Relaxed structures from a DFT study of Rh on B's site in BAs (F-43m)

They can include metastable forms and reference structures, such as a clean host or a free molecule. Learned potentials proposed many of the starting structures, and made any amorphous part.

A periodic cell (As27B26Rh), relaxed in r2SCAN with forces of up to 0.12 eV/Å left:
54
Lattice="-7.1767 0 7.1767 0 7.1767 7.1767 -7.1767 7.1767 0" pbc="T T T"
B -2.479 2.483 0.055
B -4.697 4.697 0.055
B -2.382 0.006 2.379
B -4.8 2.378 2.445
B -7.173 4.794 2.378
B -2.375 4.802 2.445
B -4.793 7.172 2.378
As -3.588 3.59 3.61
As -5.984 5.985 3.578
As -8.367 8.37 3.578
B -7.213 2.441 4.792
B -9.565 4.79 4.79
B -4.794 4.796 4.794
B -11.926 7.147 4.797
B -7.176 7.178 4.784
B -2.425 7.208 4.797
B -9.558 9.559 4.794
B -4.787 9.566 4.79
B -7.139 11.913 4.79
As -5.994 3.604 5.982
As -8.369 5.986 5.982
As -3.6 5.995 5.983
As -10.752 8.36 5.983
As -5.983 8.37 5.982
As -8.358 10.751 5.981
B -4.784 2.395 7.148
B -2.391 4.784 7.148
B -7.181 4.796 7.195
B -9.561 7.172 7.195
B -4.791 7.183 7.195
B -7.171 9.56 7.194
As -8.379 3.61 8.39
As -10.746 5.972 8.39
As -5.985 5.989 8.388
As -13.132 8.4 8.386
As -8.367 8.367 8.388
As -3.606 8.383 8.391
As -5.973 10.746 8.39
As -10.764 10.766 8.364
As -8.396 13.131 8.387
B -7.178 2.384 9.554
B -7.176 7.178 9.604
B -9.571 9.575 9.569
B -11.957 11.958 9.568
As -10.782 8.376 10.748
As -13.154 10.74 10.741
As -8.374 10.792 10.742
As -10.748 13.156 10.748
As -8.35 5.997 10.822
As -6.002 8.358 10.822
As -8.615 8.634 13.116
As -12.917 12.899 13.116
As -10.765 10.767 13.157
Rh -7.177 7.177 14.029

A periodic cell (As27B26Rh, atomic moments summing to 1.3 μB), relaxed in r2SCAN with forces of up to 0.17 eV/Å left:
54
Lattice="-7.1767 0 7.1767 0 7.1767 7.1767 -7.1767 7.1767 0" pbc="T T T"
B -2.408 0.016 2.423
B -4.785 2.392 2.392
B -0.013 2.414 2.425
B -7.163 4.765 2.424
B -4.767 7.163 2.423
As -3.588 3.589 3.589
As -5.981 5.981 3.602
As -8.372 8.374 3.602
B -9.571 4.782 4.791
B -4.781 4.784 4.799
B -7.176 7.178 4.798
B -9.571 9.572 4.799
As -5.989 3.588 5.98
As -8.375 5.979 5.982
As -3.585 5.99 5.981
As -10.768 8.365 5.981
As -5.976 8.376 5.982
As -8.363 10.768 5.98
B -4.791 2.388 7.169
B -7.178 4.785 7.183
B -2.384 4.79 7.169
B -9.572 7.174 7.183
B -4.781 7.181 7.183
B -7.174 9.57 7.183
As -8.374 3.584 8.365
As -10.772 5.978 8.365
As -5.981 5.984 8.369
As -8.371 8.371 8.369
As -3.58 8.377 8.365
As -10.764 10.766 8.377
As -5.979 10.771 8.365
As -13.082 8.455 8.518
As -8.446 13.078 8.517
B -9.567 4.787 9.569
B -4.788 4.79 9.571
B -7.176 7.178 9.57
B -9.564 9.566 9.571
As -8.37 5.982 10.76
As -10.761 8.374 10.764
As -5.983 8.373 10.761
As -13.158 10.768 10.763
As -8.371 10.764 10.763
As -10.767 13.158 10.764
B -7.175 4.76 11.933
B -9.59 7.177 11.935
B -4.762 7.178 11.935
B -7.178 9.595 11.933
B -11.958 9.573 11.968
As -8.512 8.522 13.024
As -13.018 13.01 13.024
As -10.764 10.766 13.166
Rh -7.176 7.178 14.296
B -9.591 9.596 14.346
B -11.938 11.936 14.346

A periodic cell (As27B26Rh, charge +2), relaxed in r2SCAN:
54
Lattice="-7.1767 0 7.1767 0 7.1767 7.1767 -7.1767 7.1767 0" pbc="T T T"
Rh -7.177 7.176 0.097
B -2.423 0.033 2.41
B -4.78 2.396 2.383
B -0.026 2.427 2.413
B -7.15 4.748 2.413
B -4.752 7.142 2.411
As -3.587 3.588 3.577
As -5.987 5.983 3.59
As -8.366 8.369 3.59
B -4.78 0.035 4.767
B -7.146 2.395 4.767
B -2.391 2.393 4.773
B -9.567 4.782 4.79
B -4.784 4.784 4.773
B -0.029 4.781 4.768
B -2.394 7.141 4.767
B -7.176 7.176 4.781
B -4.785 9.57 4.791
As -5.986 3.605 5.969
As -8.37 5.983 5.972
As -3.606 5.986 5.969
As -10.745 8.367 5.969
As -5.982 8.369 5.972
As -8.366 10.748 5.969
B -4.754 2.421 7.124
B -2.42 4.755 7.124
B -9.585 2.411 7.174
B -7.177 4.791 7.171
B -9.564 7.173 7.171
B -4.788 7.179 7.171
B -7.175 9.562 7.171
B -4.767 11.942 7.174
As -8.372 3.599 8.354
As -10.754 5.976 8.353
As -5.984 5.986 8.359
As -8.368 8.367 8.359
As -3.598 8.377 8.353
As -10.764 10.764 8.394
As -5.979 10.754 8.354
As -12.992 8.54 8.519
As -8.537 12.988 8.52
B -9.571 4.78 9.56
B -4.796 4.796 9.565
B -7.176 7.176 9.557
B -9.556 9.556 9.565
As -8.37 5.979 10.738
As -5.981 8.373 10.737
As -10.753 8.386 10.773
As -13.146 10.779 10.774
As -8.383 10.75 10.774
As -10.776 13.143 10.773
As -8.473 8.473 13.046
As -13.055 13.056 13.046
As -10.764 10.765 13.152

A periodic cell (As27B26Rh, charge -2), relaxed in r2SCAN with forces of up to 0.30 eV/Å left:
54
Lattice="-7.1767 0 7.1767 0 7.1767 7.1767 -7.1767 7.1767 0" pbc="T T T"
B -7.174 4.808 2.4
B -9.542 7.179 2.398
B -4.796 7.196 2.4
B -7.164 9.567 2.403
As -3.582 3.596 3.586
As -5.974 5.99 3.586
As -8.365 8.382 3.587
B -7.192 2.438 4.754
B -9.567 4.787 4.789
B -4.776 4.795 4.802
B -11.918 7.163 4.754
B -7.17 7.186 4.795
B -9.561 9.579 4.803
As -5.979 3.587 5.978
As -8.37 5.986 5.98
As -3.567 5.998 5.979
As -10.769 8.375 5.979
As -5.97 8.385 5.982
As -8.358 10.786 5.978
B -9.589 2.436 7.173
B -11.923 4.762 7.174
B -7.172 4.789 7.184
B -9.568 7.182 7.185
B -4.771 7.188 7.186
B -11.978 9.556 7.19
B -7.168 9.583 7.185
B -9.534 11.995 7.189
As -8.369 3.581 8.371
As -10.779 5.988 8.371
As -5.973 5.989 8.376
As -13.172 8.375 8.433
As -8.368 8.38 8.376
As -3.559 8.385 8.367
As -10.757 10.776 8.367
As -5.97 10.792 8.369
As -8.342 13.179 8.43
B -9.552 4.807 9.565
B -7.169 7.186 9.585
B -9.563 9.581 9.579
B -4.786 9.566 9.562
B -11.952 11.968 9.58
As -10.773 8.371 10.749
As -8.353 10.79 10.749
As -10.741 13.178 10.746
As -8.367 5.989 10.78
As -5.97 8.383 10.779
As -13.162 10.76 10.752
B -9.594 7.213 11.932
B -14.32 11.938 11.934
B -11.949 9.584 11.968
As -8.559 8.592 13
As -12.95 12.959 13
As -10.758 10.774 13.18
Rh -7.166 7.191 14.097

A periodic cell (As27B26Rh, charge -1, atomic moments summing to 0.6 μB), relaxed in r2SCAN with forces of up to 0.20 eV/Å left:
54
Lattice="-7.1767 0 7.1767 0 7.1767 7.1767 -7.1767 7.1767 0" pbc="T T T"
B -2.449 2.455 0.03
B -4.727 4.724 0.03
B -4.795 2.379 2.419
B -7.176 4.796 2.398
B -2.38 4.8 2.419
B -9.552 7.177 2.396
B -4.8 7.179 2.396
B -7.176 9.56 2.399
As -3.588 3.589 3.602
As -5.982 5.984 3.592
As -8.37 8.372 3.592
B -7.206 2.437 4.773
B -9.57 4.784 4.795
B -4.787 4.79 4.805
B -11.924 7.149 4.776
B -7.176 7.178 4.799
B -9.565 9.566 4.806
B -4.782 9.572 4.795
B -7.146 11.919 4.773
As -5.992 3.589 5.984
As -8.374 5.981 5.988
As -3.585 5.994 5.986
As -10.767 8.362 5.986
As -5.978 8.374 5.988
As -8.36 10.766 5.984
B -4.803 2.378 7.175
B -7.18 4.787 7.196
B -2.373 4.801 7.175
B -9.569 7.173 7.196
B -4.783 7.182 7.196
B -7.172 9.568 7.196
As -8.377 3.589 8.385
As -10.769 5.976 8.385
As -5.982 5.986 8.386
As -13.162 8.379 8.42
As -8.37 8.37 8.387
As -3.583 8.379 8.384
As -10.764 10.766 8.365
As -5.975 10.766 8.385
As -8.367 13.154 8.419
B -7.176 7.178 9.6
B -9.571 9.574 9.576
B -11.957 11.958 9.576
As -13.16 10.746 10.749
As -8.368 10.787 10.748
As -8.363 5.989 10.805
As -10.782 8.371 10.75
As -5.989 8.367 10.805
As -10.747 13.161 10.75
B -9.605 7.206 11.952
As -8.597 8.614 13.052
As -12.932 12.919 13.053
As -10.764 10.766 13.174
Rh -7.176 7.178 14.052

A periodic cell (As27B26Rh, charge +1, atomic moments summing to 0.7 μB), relaxed in r2SCAN:
54
Lattice="-7.1767 0 7.1767 0 7.1767 7.1767 -7.1767 7.1767 0" pbc="T T T"
B -2.437 2.441 0.019
B -4.738 4.738 0.019
B -2.408 0.022 2.401
B -4.789 2.389 2.41
B -0.014 2.412 2.402
B -7.161 4.767 2.402
B -2.386 4.79 2.41
B -4.768 7.157 2.401
As -3.588 3.59 3.592
As -5.986 5.985 3.586
As -8.366 8.37 3.586
B -7.175 2.418 4.777
B -9.567 4.786 4.792
B -4.789 4.79 4.784
B -11.942 7.185 4.78
B -7.176 7.178 4.785
B -2.41 7.17 4.78
B -9.563 9.566 4.784
B -4.785 9.569 4.792
B -7.177 11.938 4.777
As -5.989 3.605 5.977
As -8.37 5.985 5.978
As -3.603 5.989 5.978
As -10.75 8.366 5.978
As -5.982 8.371 5.978
As -8.363 10.751 5.977
B -4.769 2.41 7.141
B -2.406 4.769 7.141
B -7.179 4.793 7.183
B -9.563 7.174 7.184
B -4.789 7.181 7.184
B -7.173 9.562 7.183
As -8.375 3.603 8.37
As -10.752 5.976 8.369
As -5.984 5.988 8.374
As -8.368 8.368 8.373
As -3.6 8.38 8.37
As -10.764 10.766 8.382
As -5.977 10.753 8.37
As -13.053 8.48 8.475
As -8.476 13.052 8.475
B -4.789 4.79 9.569
B -7.176 7.178 9.58
B -9.563 9.565 9.569
As -8.362 5.987 10.776
As -10.764 8.381 10.765
As -5.99 8.368 10.777
As -13.151 10.763 10.762
As -8.378 10.769 10.762
As -10.764 13.151 10.765
As -8.541 8.551 13.069
As -12.988 12.982 13.069
As -10.764 10.766 13.158
Rh -7.176 7.178 14.285

A periodic cell (As64B63Rh), relaxed in r2SCAN with forces of up to 0.12 eV/Å left:
128
Lattice="-9.5689 0 9.5689 0 9.5689 9.5689 -9.5689 9.5689 0" pbc="T T T"
B -2.504 2.505 0
B -4.79 4.786 0.012
B -7.06 7.064 0.028
B -2.392 0.011 2.383
B -4.789 2.388 2.403
B -0.006 2.385 2.378
B -7.172 4.766 2.41
B -2.387 4.788 2.404
B -9.556 7.161 2.395
B -4.765 7.17 2.411
As -3.588 3.589 3.594
As -5.975 5.977 3.598
As -8.368 8.371 3.585
As -10.762 10.765 3.582
B -4.776 0.006 4.78
B -7.185 2.379 4.812
B -9.57 4.799 4.769
B -4.781 4.78 4.798
B -0.003 4.774 4.778
B -11.953 7.18 4.773
B -7.175 7.175 4.786
B -2.379 7.185 4.813
B -9.566 9.566 4.778
B -11.957 11.958 4.784
As -5.982 3.586 5.993
As -8.374 5.983 5.978
As -3.584 5.983 5.993
As -10.761 8.375 5.975
As -5.982 8.376 5.977
As -13.151 10.766 5.981
As -8.373 10.763 5.974
As -10.763 13.154 5.981
B -11.969 4.796 7.171
B -7.182 4.785 7.183
B -14.34 7.169 7.176
B -9.568 7.177 7.175
B -4.786 7.182 7.182
B -16.716 9.552 7.187
B -11.956 9.566 7.175
B -7.178 9.568 7.175
B -14.348 11.956 7.182
B -9.566 11.957 7.175
B -4.797 11.967 7.17
B -11.954 14.35 7.183
B -7.17 14.342 7.175
B -9.547 16.72 7.19
As -8.385 3.593 8.373
As -10.767 5.986 8.37
As -5.984 5.986 8.372
As -13.149 8.371 8.373
As -8.374 8.375 8.371
As -3.594 8.388 8.372
As -15.536 10.758 8.38
As -10.762 10.764 8.372
As -5.985 10.768 8.371
As -13.152 13.155 8.375
As -8.369 13.152 8.373
As -10.755 15.54 8.382
B -7.172 2.393 9.557
B -9.575 4.789 9.572
B -4.785 4.784 9.561
B -11.957 7.175 9.573
B -7.179 7.178 9.57
B -2.397 7.172 9.559
B -14.341 9.559 9.575
B -9.568 9.567 9.572
B -4.79 9.574 9.572
B -11.956 11.957 9.572
B -7.176 11.957 9.573
B -9.56 14.342 9.576
As -10.777 3.597 10.761
As -13.151 5.981 10.772
As -8.378 5.986 10.765
As -15.521 8.357 10.777
As -10.764 8.374 10.769
As -5.986 8.379 10.766
As -17.885 10.775 10.806
As -13.15 10.761 10.768
As -8.374 10.765 10.769
As -3.599 10.781 10.759
As -15.547 13.161 10.763
As -10.76 13.152 10.769
As -5.981 13.153 10.772
As -13.163 15.546 10.763
As -8.354 15.526 10.774
As -10.79 17.885 10.818
B -7.18 4.784 11.954
B -9.569 7.179 11.969
B -4.787 7.178 11.955
B -16.726 9.557 11.966
B -11.956 9.566 11.971
B -7.18 9.568 11.969
B -14.355 11.956 11.955
B -9.567 11.955 11.971
B -11.958 14.354 11.956
As -15.55 10.758 13.148
As -17.944 13.156 13.146
As -13.16 13.16 13.149
As -10.765 5.99 13.168
As -13.147 8.375 13.173
As -8.375 8.376 13.167
As -10.764 10.765 13.168
As -5.989 10.768 13.167
As -8.373 13.148 13.172
As -15.55 15.548 13.15
As -10.759 15.549 13.152
As -13.16 17.942 13.152
B -14.372 9.572 14.335
B -16.749 11.953 14.339
B -11.969 11.966 14.349
B -14.354 14.353 14.347
B -9.569 9.568 14.371
B -16.743 16.741 14.351
As -13.198 10.769 15.513
As -15.556 13.153 15.536
As -10.772 13.194 15.518
As -17.935 15.531 15.535
As -13.152 15.556 15.536
As -15.53 17.933 15.536
As -10.755 8.393 15.587
As -8.391 10.756 15.585
B -12.021 9.6 16.714
B -9.598 12.016 16.717
As -11.029 11.021 17.809
As -13.213 13.214 17.938
As -15.497 15.5 17.94
As -17.719 17.727 17.931
Rh -9.602 9.593 18.882

A periodic cell (As64B63Rh, charge +2), relaxed in r2SCAN with forces of up to 0.12 eV/Å left:
128
Lattice="-9.5689 0 9.5689 0 9.5689 9.5689 -9.5689 9.5689 0" pbc="T T T"
B -2.416 2.42 0.022
B -4.78 4.78 0.014
B -7.142 7.148 0.016
B -2.433 0.03 2.432
B -4.789 2.398 2.396
B -0.022 2.422 2.418
B -7.175 4.786 2.393
B -2.397 4.789 2.396
B -9.555 7.146 2.429
B -4.783 7.175 2.395
B -7.149 9.56 2.421
As -3.59 3.591 3.589
As -5.98 5.982 3.588
As -8.374 8.377 3.602
As -10.763 10.768 3.606
B -4.785 0.023 4.785
B -7.174 2.397 4.781
B -2.396 2.398 4.788
B -9.555 4.778 4.789
B -4.784 4.786 4.786
B -0.016 4.781 4.781
B -11.958 7.176 4.795
B -7.174 7.175 4.787
B -2.395 7.176 4.783
B -9.569 9.569 4.792
B -4.783 9.561 4.786
B -7.177 11.956 4.788
As -5.981 3.59 5.98
As -8.373 5.984 5.982
As -3.587 5.984 5.98
As -10.764 8.376 5.987
As -5.983 8.374 5.982
As -13.153 10.77 5.984
As -8.374 10.766 5.986
As -10.766 13.157 5.984
B -7.139 0.03 7.139
B -0.016 7.149 7.142
B -9.548 2.418 7.155
B -4.781 2.397 7.174
B -11.957 4.788 7.18
B -7.174 4.789 7.173
B -2.392 4.786 7.175
B -14.343 7.176 7.179
B -9.567 7.177 7.178
B -4.786 7.176 7.174
B -11.96 9.571 7.179
B -7.177 9.568 7.178
B -2.416 9.56 7.153
B -9.57 11.962 7.178
B -4.787 11.956 7.178
B -7.177 14.346 7.177
As -8.374 3.606 8.373
As -10.764 5.987 8.375
As -5.984 5.986 8.37
As -13.151 8.376 8.375
As -8.373 8.375 8.373
As -3.602 8.379 8.373
As -15.532 10.767 8.374
As -10.764 10.767 8.374
As -5.986 10.766 8.374
As -13.152 13.156 8.369
As -8.374 13.155 8.374
As -10.76 15.54 8.376
B -7.153 2.42 9.545
B -9.569 4.793 9.57
B -4.787 4.78 9.551
B -2.426 7.149 9.551
B -11.96 7.177 9.572
B -7.177 7.178 9.568
B -14.346 9.568 9.57
B -9.569 9.569 9.569
B -4.792 9.57 9.57
B -11.96 11.961 9.569
B -7.178 11.962 9.57
B -9.568 14.35 9.57
Rh -9.565 19.078 9.582
As -10.766 3.605 10.766
As -13.156 5.984 10.765
As -8.374 5.987 10.764
As -15.538 8.377 10.765
As -10.764 8.375 10.764
As -5.986 8.376 10.764
As -13.152 10.765 10.764
As -8.374 10.767 10.764
As -3.606 10.769 10.764
As -15.534 13.172 10.777
As -10.764 13.155 10.764
As -5.984 13.158 10.766
As -13.182 15.525 10.777
As -8.376 15.541 10.762
As -17.823 10.893 10.885
As -10.929 17.799 10.929
B -7.179 4.789 11.959
B -9.571 7.178 11.961
B -4.794 7.177 11.959
B -11.96 9.567 11.961
B -7.178 9.571 11.96
B -14.35 11.956 11.961
B -9.568 11.961 11.96
B -11.961 14.345 11.962
As -10.767 5.985 13.154
As -13.155 8.373 13.154
As -8.374 8.376 13.151
As -15.532 10.769 13.175
As -10.764 10.766 13.152
As -5.984 10.771 13.153
As -17.929 13.172 13.173
As -13.159 13.154 13.161
As -8.37 13.157 13.152
As -15.55 15.547 13.156
As -10.776 15.524 13.183
As -13.182 17.925 13.183
B -7.178 7.176 14.344
B -9.569 9.569 14.346
B -11.959 11.956 14.352
B -14.354 14.352 14.354
As -10.765 8.378 15.536
As -13.172 10.769 15.535
As -8.374 10.768 15.532
As -15.548 13.154 15.548
As -10.774 13.17 15.537
As -17.931 15.526 15.524
As -15.525 17.926 15.525
As -13.156 15.546 15.55
As -10.876 10.884 17.833
As -17.783 17.802 17.782
As -13.171 13.171 17.929
As -15.525 15.526 17.929

A periodic cell (As64B63Rh, charge -1, atomic moments summing to 0.7 μB), relaxed in r2SCAN with forces of up to 0.11 eV/Å left:
128
Lattice="-9.5689 0 9.5689 0 9.5689 9.5689 -9.5689 9.5689 0" pbc="T T T"
B -7.088 9.563 2.478
As -3.583 3.578 3.581
As -5.978 5.974 3.587
As -8.361 8.37 3.591
As -10.749 10.761 3.582
B -4.783 4.771 4.781
B -11.957 7.178 4.778
B -7.177 7.166 4.79
B -9.562 9.562 4.784
B -11.953 11.949 4.779
B -7.171 11.961 4.788
As -5.984 3.578 5.981
As -8.373 5.972 5.981
As -3.588 5.973 5.975
As -10.761 8.37 5.979
As -5.98 8.371 5.977
As -13.155 10.763 5.979
As -8.37 10.763 5.98
As -10.762 13.155 5.976
B -2.482 9.561 7.08
B -7.187 4.764 7.185
B -9.568 7.167 7.177
B -4.787 7.168 7.175
B -11.96 9.562 7.176
B -7.176 9.563 7.176
B -14.356 11.949 7.181
B -9.567 11.957 7.175
B -11.96 14.342 7.173
B -9.571 16.732 7.168
As -8.384 3.556 8.38
As -10.764 5.97 8.371
As -5.984 5.972 8.368
As -13.157 8.37 8.373
As -8.372 8.368 8.371
As -3.587 8.371 8.36
As -15.555 10.761 8.386
As -10.765 10.764 8.371
As -5.979 10.764 8.368
As -13.159 13.155 8.37
As -8.371 13.157 8.37
As -10.767 15.542 8.368
Rh -9.591 0.241 9.551
B -9.568 4.766 9.566
B -11.959 7.167 9.566
B -7.176 7.168 9.566
B -14.351 9.562 9.572
B -9.569 9.564 9.567
B -4.781 9.561 9.56
B -16.704 11.981 9.599
B -11.961 11.957 9.567
B -7.175 11.957 9.565
B -9.568 14.348 9.566
B -14.341 14.36 9.568
B -11.967 16.727 9.566
B -7.171 16.732 9.571
As -3.58 10.762 10.746
As -10.754 3.556 10.751
As -13.154 5.971 10.761
As -8.373 5.97 10.761
As -15.546 8.371 10.773
As -10.766 8.368 10.763
As -5.979 8.371 10.758
As -13.157 10.765 10.764
As -8.371 10.764 10.762
As -15.524 13.181 10.764
As -10.765 13.158 10.762
As -5.977 13.156 10.758
As -13.16 15.549 10.756
As -8.371 15.542 10.766
As -10.777 17.859 10.787
As -17.733 10.85 10.973
B -11.948 4.764 11.946
B -11.943 19.134 11.945
B -14.346 7.166 11.956
B -9.568 7.167 11.956
B -4.781 7.177 11.956
B -11.961 9.564 11.958
B -7.176 9.563 11.957
B -4.779 11.949 11.95
B -19.105 11.982 12.002
B -14.347 11.963 11.965
B -9.57 11.957 11.958
B -7.174 14.341 11.958
B -16.738 14.356 11.966
B -11.958 14.359 11.956
B -9.566 16.726 11.972
As -10.765 5.972 13.15
As -13.16 8.371 13.155
As -8.375 8.371 13.154
As -15.51 10.763 13.194
As -10.767 10.764 13.154
As -5.981 10.764 13.152
As -17.939 13.182 13.182
As -13.153 13.164 13.152
As -8.374 13.156 13.154
As -10.758 15.549 13.157
As -15.547 15.559 13.157
As -13.154 17.945 13.152
B -11.959 7.168 14.344
B -14.359 9.569 14.346
B -9.573 9.562 14.35
B -11.967 11.961 14.344
B -9.572 14.365 14.333
B -7.179 7.178 14.354
B -4.785 9.568 14.352
B -7.184 11.949 14.353
B -19.134 14.363 14.364
B -14.354 14.355 14.351
As -10.775 8.37 15.543
As -13.203 10.76 15.5
As -10.766 13.189 15.513
As -17.948 15.552 15.546
As -13.159 15.559 15.543
As -8.387 10.764 15.553
As -15.554 13.163 15.55
As -15.554 17.945 15.552
B -14.36 11.961 16.736
B -9.6 11.992 16.693
B -16.748 14.36 16.746
B -11.968 14.357 16.735
B -14.357 16.745 16.746
B -7.193 9.568 16.76
As -10.998 10.89 17.693
As -13.187 13.185 17.936
As -15.551 15.553 17.946
As -17.925 17.871 17.924
B -12.003 11.986 19.103
B -14.369 14.365 19.128

A periodic cell (As64B63Rh), relaxed in r2SCAN with forces of up to 0.17 eV/Å left:
128
Lattice="-9.5689 0 9.5689 0 9.5689 9.5689 -9.5689 9.5689 0" pbc="T T T"
B -2.518 2.517 0.02
B -4.79 4.791 0.013
B -7.061 7.061 0.017
B -4.796 2.393 2.408
B -7.174 4.77 2.409
B -2.393 4.796 2.408
B -4.77 7.175 2.408
As -3.59 3.59 3.597
As -5.976 5.976 3.597
As -8.371 8.37 3.584
As -10.764 10.763 3.58
B -4.772 0.001 4.774
B -7.188 2.381 4.815
B -9.569 4.798 4.773
B -4.783 4.784 4.798
B -0.001 4.774 4.774
B -11.955 7.184 4.769
B -7.177 7.178 4.785
B -2.381 7.188 4.814
B -9.568 9.569 4.777
B -4.797 9.57 4.774
B -11.958 11.959 4.782
As -5.982 3.585 5.993
As -8.374 5.983 5.98
As -3.585 5.982 5.994
As -10.762 8.373 5.974
As -5.983 8.373 5.979
As -13.153 10.764 5.98
As -8.374 10.761 5.974
As -10.763 13.153 5.979
B -9.594 2.434 7.168
B -11.97 4.799 7.173
B -7.182 4.787 7.182
B -14.341 7.17 7.172
B -9.57 7.179 7.175
B -4.787 7.182 7.182
B -16.703 9.541 7.172
B -11.958 9.567 7.174
B -7.179 9.57 7.175
B -2.435 9.594 7.168
B -14.35 11.955 7.182
B -9.567 11.958 7.174
B -4.799 11.971 7.173
B -11.955 14.35 7.182
B -7.17 14.341 7.172
B -9.542 16.705 7.174
As -8.383 3.595 8.378
As -10.767 5.985 8.372
As -5.983 5.983 8.374
As -13.15 8.369 8.372
As -8.374 8.373 8.372
As -3.596 8.382 8.378
As -15.54 10.753 8.377
As -10.763 10.763 8.371
As -5.986 10.767 8.372
As -13.153 13.153 8.374
As -8.37 13.151 8.371
As -10.754 15.54 8.377
B -7.167 2.398 9.56
B -9.575 4.792 9.574
B -4.784 4.785 9.562
B -11.959 7.177 9.574
B -7.18 7.179 9.571
B -2.397 7.169 9.56
B -14.343 9.562 9.574
B -9.569 9.569 9.572
B -4.792 9.576 9.573
B -11.957 11.958 9.571
B -7.178 11.96 9.573
B -9.562 14.344 9.573
As -10.779 3.605 10.768
As -13.155 5.982 10.772
As -8.377 5.984 10.768
As -15.527 8.355 10.769
As -10.764 8.373 10.77
As -5.985 8.376 10.767
As -17.896 10.799 10.807
As -13.15 10.759 10.767
As -8.373 10.764 10.77
As -3.605 10.778 10.768
As -15.543 13.162 10.761
As -10.76 13.151 10.767
As -5.982 13.154 10.771
As -13.161 15.545 10.762
As -8.356 15.527 10.769
As -10.796 17.898 10.804
B -9.576 2.396 11.953
B -7.178 4.783 11.955
B -9.569 7.18 11.97
B -4.783 7.179 11.954
B -16.737 9.557 11.955
B -11.956 9.568 11.97
B -7.18 9.569 11.97
B -2.395 9.575 11.952
B -14.353 11.96 11.953
B -9.568 11.957 11.97
B -11.959 14.354 11.953
B -9.557 16.736 11.955
As -15.549 10.762 13.148
As -17.946 13.157 13.149
As -13.158 13.159 13.148
As -15.547 15.548 13.149
As -10.761 15.549 13.148
As -13.157 17.946 13.148
As -10.765 5.989 13.172
As -13.148 8.372 13.171
As -8.374 8.373 13.169
As -10.762 10.762 13.169
As -5.99 10.764 13.172
As -8.373 13.147 13.171
B -16.752 11.956 14.339
B -11.966 11.967 14.348
B -14.354 14.354 14.345
B -9.568 9.568 14.373
B -16.74 16.741 14.351
As -13.187 10.773 15.526
As -15.556 13.151 15.533
As -10.773 13.188 15.525
As -17.934 15.522 15.529
As -13.152 15.556 15.533
As -15.52 17.934 15.527
As -10.749 8.386 15.589
As -8.387 10.748 15.59
As -11.022 11.021 17.866
As -13.22 13.22 17.94
As -15.497 15.496 17.936
As -17.706 17.707 17.889
Rh -9.575 9.581 18.864

A periodic cell (As64B63Rh, charge +2), relaxed in r2SCAN with forces of up to 0.19 eV/Å left:
128
Lattice="-9.5689 0 9.5689 0 9.5689 9.5689 -9.5689 9.5689 0" pbc="T T T"
B -2.42 2.421 0.02
B -4.783 4.783 0.019
B -7.147 7.15 0.019
B -2.417 0.019 2.418
B -4.788 2.396 2.397
B -0.019 2.421 2.42
B -7.175 4.783 2.396
B -2.395 4.789 2.397
B -9.551 7.149 2.422
B -4.781 7.174 2.396
B -7.146 9.551 2.423
As -3.588 3.589 3.589
As -5.981 5.981 3.589
As -8.375 8.375 3.606
As -10.765 10.764 3.604
B -4.785 0.015 4.784
B -7.173 2.397 4.782
B -2.396 2.396 4.789
B -9.554 4.785 4.787
B -4.785 4.785 4.784
B -0.016 4.784 4.785
B -11.959 7.178 4.79
B -7.174 7.174 4.788
B -2.396 7.173 4.782
B -9.57 9.57 4.794
B -4.785 9.551 4.785
B -7.179 11.959 4.79
As -5.98 3.589 5.981
As -8.371 5.983 5.985
As -3.59 5.98 5.981
As -10.765 8.373 5.987
As -5.984 8.37 5.985
As -13.157 10.765 5.982
As -8.373 10.765 5.988
As -10.767 13.155 5.984
B -7.149 0.019 7.149
B -9.551 2.423 7.148
B -0.019 7.148 7.147
B -2.425 9.551 7.146
B -4.781 2.397 7.174
B -11.959 4.788 7.18
B -7.173 4.788 7.175
B -2.397 4.783 7.175
B -14.347 7.178 7.179
B -9.567 7.178 7.178
B -4.788 7.173 7.175
B -11.961 9.572 7.177
B -7.178 9.568 7.179
B -9.572 11.961 7.178
B -4.789 11.959 7.179
B -7.178 14.348 7.18
As -8.372 3.601 8.374
As -10.764 5.986 8.374
As -5.983 5.982 8.374
As -13.15 8.374 8.373
As -8.373 8.373 8.374
As -3.605 8.373 8.375
As -15.535 10.765 8.373
As -10.764 10.764 8.374
As -5.986 10.765 8.374
As -13.157 13.156 8.373
As -8.373 13.151 8.373
As -10.764 15.534 8.376
B -7.148 2.422 9.552
B -9.568 4.791 9.569
B -4.785 4.784 9.557
B -2.423 7.149 9.552
B -11.959 7.178 9.57
B -7.178 7.178 9.568
B -14.344 9.571 9.567
B -9.569 9.569 9.569
B -4.793 9.57 9.571
B -11.96 11.962 9.566
B -7.178 11.961 9.572
B -9.57 14.344 9.569
Rh -9.566 19.131 9.564
As -10.764 3.603 10.765
As -13.153 5.984 10.767
As -8.373 5.986 10.764
As -15.531 8.375 10.762
As -10.764 8.374 10.764
As -5.986 8.373 10.765
As -13.15 10.766 10.764
As -8.374 10.764 10.764
As -3.603 10.764 10.766
As -15.53 13.176 10.776
As -10.766 13.151 10.766
As -5.984 13.154 10.768
As -13.179 15.528 10.775
As -8.376 15.533 10.762
As -17.814 10.891 10.893
As -10.896 17.809 10.896
B -7.179 4.789 11.96
B -9.57 7.178 11.96
B -4.79 7.178 11.96
B -11.959 9.569 11.96
B -7.177 9.571 11.96
B -14.349 11.958 11.96
B -9.566 11.962 11.96
B -11.959 14.349 11.96
As -10.764 5.984 13.155
As -13.152 8.372 13.154
As -8.373 8.374 13.151
As -15.528 10.774 13.179
As -10.763 10.765 13.151
As -5.983 10.765 13.156
As -17.932 13.176 13.177
As -13.158 13.157 13.158
As -8.372 13.155 13.157
As -15.549 15.548 13.157
As -10.773 15.528 13.179
As -13.176 17.932 13.177
B -7.178 7.179 14.347
B -9.568 9.57 14.346
B -11.959 11.959 14.349
B -14.352 14.354 14.354
As -10.763 8.374 15.533
As -13.179 10.776 15.528
As -8.373 10.765 15.536
As -15.548 13.158 15.549
As -10.775 13.177 15.53
As -17.93 15.527 15.528
As -15.528 17.931 15.529
As -13.156 15.548 15.55
As -10.892 10.891 17.814
As -17.809 17.809 17.808
As -13.176 13.176 17.932
As -15.526 15.527 17.934
